Q: What does r2SCAN give for N3NbTaTi (space group P3m1)?
A: The lattice parameter a is 3.054 Å, the c-axis lattice parameter is 7.673 Å, the calculated density is 9.745 g/cc, the mean nearest-neighbour distance is 2.157 Å, the minimum first-shell distance around N is 2.116 Å and the longest N bond length in the first coordination shell is 2.243 Å.

Q: What does r²SCAN+rVV10 give for Re4S2Te3Se3 (space group Pm)?
A: The near-Fermi-level density of states (DOS, window half-width ≈ 0.4 eV) is 0.283 states/eV per atom, the G_H is 30.95 GPa, the Young's modulus (Voigt–Reuss–Hill average) is 76.89 GPa and the isotropic Poisson ratio (VRH) is 0.242.

Task: estimate the DD-r²SCANH result for C3H6S (space group P21/c).
Answer: computed smallest direct gap 4.592 eV

Q: What does HSE06 give for Mn3Ni7 (space group C2/m) (remark: not the ground state)?
A: The near-Fermi-level density of states (DOS, window half-width ≈ 0.2 eV) is 0.247 states/eV per atom, the spin polarization ratio near the Fermi energy is -14.40 % and the maximum local spin moment is 3.934 Bohr magnetons.

Task: estimate the PET-OMat-S (machine-learned potential) result for Au2BiIn (space group Pmmm).
Answer: lowest Γ-point phonon frequency excluding acoustic modes (imaginary reported as negative) 22.78 1/cm

Experimentally, C6Cl2N2S4 (P21/c) has a volume of 16.90 Å³/atom (293 K, diffraction).
Task: estimate the HSE06+D3 result for C6Cl2N2S4 (space group P21/c).
Answer: V/N 17.9 A^3/atom

Task: estimate the HSE06 result for Rh2MnIn (space group P4/mmm).
Answer: magnetic moment per atom 1.25 μB/atom

Q: What does r²SCAN+rVV10 give for I2La2Pb (space group R-3m) (under biaxial strain of -1% in the (001) plane)?
A: The V/N is 40.1 A^3/atom.

Task: estimate the HSE06 result for rubidium lithium molybdate (space group P31c) (under biaxial strain of +0.5% in the (0001) plane).
Answer: lattice parameter a 5.608 Å, c-axis lattice parameter 9.559 Å, calculated density 3.220 g/cc, mean nearest-neighbour distance 1.951 Å, minimum first-shell distance around Li 1.931 Å and longest Li bond length in the first coordination shell 1.952 Å

Q: What does r2SCAN give for PbZn3SSe3 (space group P3m1)?
A: The computed bandgap is 0.99 eV.

Q: What does SOGGA give for Cd4Cu2S5O (space group C2/m) (on the lattice of Ca4Cu2S5O)?
A: The near-Fermi-level density of states (DOS, window half-width ≈ 0.4 eV) is 0.232 states/eV per atom.

Task: estimate the optPBE-vdW result for TiWCo5RuAl4 (space group Pmmm).
Answer: computed bandgap 0.00 eV